Calculated properties

1. MnI2 in P-3m1: HSE06 calculated minimum direct band gap 3.78 eV [measured: MnI2 (P-3m1): band gap = 4.4 eV (film, 1 layer, scanning tunnelling microscopy and spectroscopy)]